Computed values

PBE+D3 gives CdSnPAs [R3m] (-1.6% uniaxial strain along [0001]) an average volume per atom of 27.5 A^3/atom.
AM05 gives TiTaSiGe [Pmmm] (+2% uniaxial strain along [100], other dimensions held) a density of states within about 0.2 eV of the Fermi energy of 0.509 states/eV per atom.
rSCAN predicts that Li₃SbS₄ [I4̄3m] has an average volume per atom of 20.1 A^3/atom.
DFT (LDA) predicts that SbB7N8 [Pmm2] has a calculated band gap of 0.00 eV.
DFT-HSE06 gives CdZnSe₂ [P3m1] a calculated minimum direct energy gap of 1.481 eV. When CdZnSe2 (alloy, F-43m) is measured, the band gap is 2.1 eV (experimental value quoted from Adachi's 2009 compilation).
DFT-PBEsol gives Hg2Ta2O7 [Fd-3m] an average volume per atom of 13.0 A^3/atom.
DFT-PBEsol gives HfZrSn₂O₈ [Pm] (on the lattice of HfZrTi2O8) a calculated band gap of 2.69 eV.
DFT-r2SCAN gives ScGa2Al3N6 [C2/m] a calculated band gap of 3.42 eV.
DFT-PBE gives Ba2ZrTiO6 [Amm2] (-1% uniaxial strain along [100]) a conduction-band effective mass of 0.72 mₑ.
DFT-PBEsol gives MgCdZnO3 [P3m1] (remark: without LO-TO splitting) a highest Γ-point phonon frequency of 582 cm-1.
PET-OMat-S (machine-learned potential) gives MgCd₅S₃Te₃ [Pm] (+2.4% biaxial strain in the (001) plane) an average volume per atom of 31.2 A^3/atom.
MACE-MPA-0 (machine-learned potential) predicts that HfTi₂Nb₂N₅ [R3m] (+1% uniaxial strain along [0001]) has a strain energy of 0.684 meV atom⁻¹ and a uniaxial stress (tension positive) of 2.097 GPa.